| Compound | Space group | System | measured | Functional | Remark | Result |
|---|---|---|---|---|---|---|
| rhombohedral AuSbSn | No. 166 | - | - | r2SCAN meta-GGA | doubtful: it relaxed to a cell whose proportions differ from the given one's by over 8% | heat of formation 0.01 eV per atom |
| monoclinic BaO₄ | No. 10 | - | - | r2SCAN+rVV10 | - | volume per atom 15.0 A^3/atom |
| monoclinic La₈P₄Se₂S | No. 12 | uniaxial strain ε = -2.4% along [010] | - | r2SCAN meta-GGA | - | a-axis length 12.08 Å; cell length b 11.78 Å; cell parameter along the c axis 8.558 Å; D_calc 5.483 g/cm3; average nearest-neighbor distance 2.938 Å; minimum first-shell distance around La 2.929 Å |
| rhombohedral Gd₆TaO₁₂ | No. 148 | - | - | r2SCAN meta-GGA | - | D(E) averaged from about 0.4 eV below to about 0.4 eV above E_F 0.233 states/eV per atom; near-E_F spin polarization 93.13 %; maximum spin magnetic moment on a single atom 6.730 Bohr magnetons |
| NaBaVF6 | P312 | +0.5% biaxial strain in the (0001) plane | - | sX-LDA | - | theoretical energy gap 5.19 eV |
| NbN | I41md | - | - | WC | - | theoretical direct gap E_g,dir 0.632 eV |
| Sr2AlNbO6 | Fm-3m | - | - | RPA@r2SCAN | - | heat of formation -3.29 eV per atom |
| cubic Ge₃Sn | No. 225 | - | - | LAK | - | volume per atom 21.9 A^3/atom |
| wurtzite-derived Zn₂PN₃ | - | - | - | PET-OMAD-S (machine-learned potential) | - | volume per atom 10.4 A^3/atom |
| C12F8N4O2 | C2/m | - | - | HSE06+D3(BJ) | - | theoretical energy gap 2.30 eV |
| orthorhombic WAs | No. 62 | - | - | DFT-LDA | - | volume per atom 15.8 A^3/atom |
| triclinic C₁₈H₁₀Cl₂O₂S₂ | No. 2 | uniaxial strain ε = +1.5% along [100] | unstrained C18H10Cl2O2S2 (P-1): volume = 11.20 Å³/atom (130 K, diffraction) | HSE06+D3 | - | volume per atom 11.5 A^3/atom |